{"formula": "rock-salt MgSe", "sg": "Fm-3m", "xc": "PET-OMat-S+D3(BJ) (machine-learned potential)", "average volume per atom [A^3/atom]": 20.0}
{"formula": "ordered Ge0.25Si0.75", "sg": "C2", "case": "(001) plane strained biaxially by -4.5%", "xc": "GFN1-xTB (tight binding)", "average volume per atom [A^3/atom]": 22.5}
{"formula": "GaBAsSb", "sg": "R3m", "xc": "DFT-LDA", "average volume per atom [A^3/atom]": 19.3}
{"formula": "Ga5N2P2As", "sg": "R3m", "case": "+2% strain applied along the [0001] axis", "xc": "DFT (PBE)", "average volume per atom [A^3/atom]": 17.9}
{"formula": "RuNiAl2", "sg": "P4/mmm", "case": "(110) plane strained biaxially by -1%", "xc": "DFT (PBEsol)", "average volume per atom [A^3/atom]": 12.4}
{"formula": "Cu4Al3", "sg": "C2/m", "case": "+2% biaxial strain in the (001) plane", "xc": "EAM (force field)", "average volume per atom [A^3/atom]": 13.0}
{"formula": "CdMgTe2", "sg": "P3m1", "xc": "DFT-LDA", "average volume per atom [A^3/atom]": 33.4}
{"formula": "h-boron nitride", "case": "(0001) plane strained biaxially by +0.75%", "xc": "rev-vdW-DF2", "average volume per atom [A^3/atom]": 9.1, "measured": "unstrained BN (P63/mmc): volume 9.04 Å³/atom (diffraction)"}
{"formula": "cubic cesium germanium iodide", "xc": "DFT (PBEsol)", "average volume per atom [A^3/atom]": 40.5, "measured": "CsGeI3 (R3m): volume 42.79 Å³/atom (293 K, diffraction)"}
{"formula": "ordered AlAs0.5P0.5", "sg": "P3m1", "xc": "PET-MAD-S 1.6 (machine-learned potential)", "average volume per atom [A^3/atom]": 21.7}
{"formula": "HfTaTi2O8", "sg": "Pmmm", "xc": "PET-OMat-S (machine-learned potential)", "average volume per atom [A^3/atom]": 11.6}
{"formula": "Cu2ZnGeTe4", "sg": "I-42m", "xc": "PBE+D3", "average volume per atom [A^3/atom]": 27.4}